Calculated properties

Cu15Mg6Cd4Sb5O30 (P-1) was studied in r2SCAN+rVV10, where its formation energy equals -1.5 eV/atom.

monoclinic Lu2NiSi6 (C2/m, monoclinic) was studied in r2SCAN meta-GGA, where its magnetization M equals 0.0 μ_B/atom.

Within r2SCAN+D4, BiTe2 (C2/m) is found to have a formation energy of -0.2 eV/atom.

Within r2SCAN+rVV10, monoclinic K2BaB3CN2 (C2, monoclinic) is found to have a ρ_calc of 2.11 g/cm³, an E_hull (compound itself excluded from the hull) of 70 meV per atom, a cohesive energy per atom of 5.16 eV/atom and a DOS at EF of 0.16 per eV per atom.

AcWO4Cl (P21/c) was studied in r2SCAN meta-GGA, where its magnetization M equals 0.0 μ_B/atom.

A hydrogen interstitial defect in monoclinic Cu2HgSnTeSe3 (Cm, monoclinic) was studied in the study of a defect (r2SCAN+rVV10, against HSE06's band edges), where its defect formation energy at mid-gap under the most favorable growth conditions equals 1.35 eV.

NbRhSn (F-43m) was studied in HSE06 hybrid DFT, where its computed smallest valence-to-conduction band separation at the same k-point equals 1.54 eV and its computed SOC-corrected band gap equals 1.28 eV.

Within r2SCAN+U, rhombohedral KNi2O4 (R-3m, rhombohedral) is found to have a cell volume per atom of 12 Å3/atom.

Within r2SCAN+rVV10, monoclinic Ac4Ga2AsN5 (C2/c, monoclinic) is found to have a magnetization M of 0.0 μ_B/atom.

Within HSE06 hybrid DFT, monoclinic hafnia (P21/c, monoclinic) is found to have a cell volume per atom of 12 Å3/atom. Measurements on it find a volume of 11.53 Å³/atom (diffraction).

monoclinic Ag4TeO4(SO4) (Cc, monoclinic) was studied in r2SCAN meta-GGA, where its ρ_calc equals 6.23 g/cm³ and its cohesive energy per atom equals 3.62 eV/atom.

Within a learned potential, on slabs that it relaxed and DFT didn't, hexagonal Ag2Cd3Al (P63/mmc, hexagonal) (face: (0 0 1)) is found to have a Wulff-averaged surface energy from slabs optimized by a machine learning interatomic potential without DFT relaxation of 0.78 J/m², an area fraction of the dominant facet family in the Wulff shape (MLIP-relaxed slabs, no DFT relaxation) of 34 %, a flatness of the Wulff construction from slabs optimized with a machine-learned interatomic potential and not with DFT of 1.25, a Wulff shape elongation (MLIP-relaxed slabs, no DFT relaxation) of 1, a Wulff shape sphericity (MLIP-relaxed slabs, no DFT relaxation) of 0.90 and an area fraction of {001} facets in the Wulff shape (MLIP-relaxed slabs, no DFT relaxation) of 34 %.